DFT results

Crystal, Space group, Case, measured, Theory, Remark, Result
PbPtSr, P-6m2, -, -, WC, doubtful: it includes the strain energy of another functional's geometry, formation energy per atom -0.58 eV per atom
NiCoCaSi2, I-4m2, -, -, DFT (PBEsol), -, volume 14.7 A^3/atom
Nb3Ga4, Immm, -, -, DFT (PBEsol), -, incompressibility 158 GPa
TaV2C2, C2/c, -, -, PET-OMat-S (machine-learned potential), -, formation energy per atom -0.54 eV per atom
NbSeSH, R3m, under uniaxial strain of -1.5% in the [11-20] direction, -, DFT-LDA, doubtful, conduction-band effective mass 0.64 m_e
Cd2SnPb3Se6, P-3m1, -, -, DFT (PBEsol), -, formation energy per atom -0.49 eV per atom
CO2, P42/mnm, at 4 GPa, -, rVV10, doubtful: two programs disagree under rVV10, calculated lowest direct band-gap energy E_dir 7.060 eV
Rh4HfLa2Ge3, P-4m2, "(100)-plane biaxial strain: +2%, cell clamped out of plane", -, DFT (PBEsol), -, density of states within about 0.2 eV of the Fermi energy 0.541 states/eV per atom; elastic strain energy 13.50 meV/atom; average in-plane stress (σxx + σyy)/2 (tensile > 0) 5.578 GPa
Bi4Y2O9, C2/m, -, -, r2SCAN meta-GGA, -, ρ 8.266 g/cm^3; ⟨dNN⟩ 2.221 angstrom; cell length a 17.97 angstrom; lattice constant b 3.886 angstrom; lattice constant c 6.743 angstrom; conventional unit cell angle β 98.91 °
Ge7C, P-43m, -, -, CHGNet 0.3.0 (machine-learned potential), -, volume 20.2 A^3/atom
LaMn7O12, Im-3, -, "LaMn7O12 (C2/m): ordered moment 3.86 μB (for Mn, the largest, on the A-site manganese, at 1.5 K, by neutron diffraction, on a powder)", HSE06 hybrid DFT, -, largest on-site spin moment 3.938 Bohr magnetons
TaAlPb2O6, Fm-3m, -, -, r2SCAN meta-GGA, -, photon energy at which the absorption coefficient reaches 10 μm⁻¹ 4.230 eV; reflectance R at λ = 589 nm 19.40 %; index of refraction at 589 nm 2.574; 589 nm extinction coefficient 0.000; 193 nm extinction coefficient 1.583
Sc7Ge2Te2, Imm2, under uniaxial strain of +0.75% in the [001] direction, -, r2SCAN meta-GGA, -, volume 22.5 A^3/atom
Al3Cu2Rh, P-3m1, -, -, DFT (PBEsol), -, volume 13.0 A^3/atom
Ta2YLaO8, C2, biaxially strained by +2% in the (001) plane, -, r2SCAN meta-GGA, doubtful, conduction-band effective mass 1.55 m_e
Cd2Mg2SeTe3, Amm2, -, -, HSE06 hybrid DFT, -, photon energy at which the absorption coefficient reaches 10 μm⁻¹ 3.285 eV; reflectance R at λ = 589 nm 20.78 %; index of refraction at 589 nm 2.675; 589 nm extinction coefficient 0.021; index of refraction at 193 nm 2.115; 193 nm extinction coefficient 1.858
In3Ca, Pm-3m, -, -, r2SCAN meta-GGA, without LO-TO splitting, highest Γ-point phonon frequency 184 cm⁻¹
RbAlHf2O6, P4/mmm, -, -, r2SCAN meta-GGA, -, volume 14.2 A^3/atom
Ba2CaTaO6, C2/m, -0.5% biaxial strain in the (001) plane, -, BLYP, -, density of states within about 0.2 eV of the Fermi energy 0.951 states/eV per atom
VMgN2, R-3m, ferromagnetic, -, DFT (PBEsol), -, volume 9.0 A^3/atom
NiYGe, P63/mmc, -, -, PET-OMat-S (machine-learned potential), without LO-TO splitting, highest Γ-point phonon frequency 231 cm⁻¹
Ru2EuSiP, I4mm, -, -, PBEsol+SOC, -, density of states within about 0.2 eV of the Fermi energy 1.230 states/eV per atom; largest on-site spin moment 6.369 Bohr magnetons; maximum absolute site-resolved orbital moment m_orb 0.482 Bohr magnetons
1:2 ordered perovskite Ta2MgBa3O9, -, at 6 GPa, -, r2SCAN meta-GGA, doubtful, hole effective mass (harmonic mean over directions) 1.276 m_e
SnAg2Se2Te, Cmc21, -, -, MACE-MPA-0 (machine-learned potential), -, softest optical mode frequency at q = 0 (negative if unstable) 24.97 cm⁻¹
Zn4Co3, R-3m, -, -, r2SCAN meta-GGA, "doubtful: the cells may differ in a second way, such as a distortion that only some of them made, so their differences needn't come from the stated change", incompressibility 127 GPa
Ir6NbHf, Fm-3m, -, -, SevenNet-0 (machine-learned potential), -, formation energy per atom -0.70 eV per atom
LaMoN3, P21/m, +1% biaxial strain in the (001) plane, -, GAM, doubtful, hole effective mass (harmonic mean over directions) 1.714 m_e
Sr2TaNbN2O4, P4cc, at 7.5 GPa, -, r2SCAN meta-GGA, -, hole effective mass (harmonic mean over directions) 0.492 m_e
WReS4, P-3m1, -, -, DFT-LDA, -, density of states within about 0.4 eV of the Fermi energy 0.519 states/eV per atom
wurtzite LiBr, P63mc, at 1.5 GPa, -, WC, -, hole effective mass (harmonic mean over directions) 0.973 m_e
Sc4TeSe5, C2, -, -, r2SCAN meta-GGA, -, photon energy at which the absorption coefficient reaches 10 μm⁻¹ 1.772 eV; reflectance R at λ = 589 nm 35.42 %; index of refraction at 589 nm 3.729; 589 nm extinction coefficient 0.856; index of refraction at 193 nm 1.529; 193 nm extinction coefficient 1.470
Al2Ru2Ce2C, C2/m, -, -, HSEsol, -, net magnetization 0.29 μ_B/atom